First-principles data

BaAl2ZrO6 in No. 155; SevenNet-0+D3(BJ) (machine-learned potential); volume 10.9 A^3/atom
V5B2Si in No. 140, uniaxial strain ∥ [110]: +1%; DFT (PBE); volume 11.3 A^3/atom [expt.: unstrained V5B2Si (I4/mcm): volume = 11.38 Å³/atom (diffraction)]
NiAl2In in No. 10, (001) plane strained biaxially by +2.4%; PET-OMAD-S (machine-learned potential); volume 16.8 A^3/atom
rock-salt TaC, uniaxial strain ∥ [111]: -1%; DFT (PBEsol); volume 10.9 A^3/atom [expt.: unstrained TaC (Fm-3m): volume = 11.04 Å³/atom (diffraction)]
NiCuAl3 in No. 156, under an applied pressure of 5 GPa; DFT (PBEsol); volume 13.5 A^3/atom
PtS2 in No. 186; PET-OMat-S+D3(BJ) (machine-learned potential); volume 18.4 A^3/atom [expt.: PtS2 (P-3m1): volume = 18.26 Å³/atom (diffraction)]
ordered Si0.5Ge0.5 in No. 44; GFN1-xTB (tight binding); volume 23.1 A^3/atom
InRuSn4 in No. 140; DFT (PBEsol); volume 23.1 A^3/atom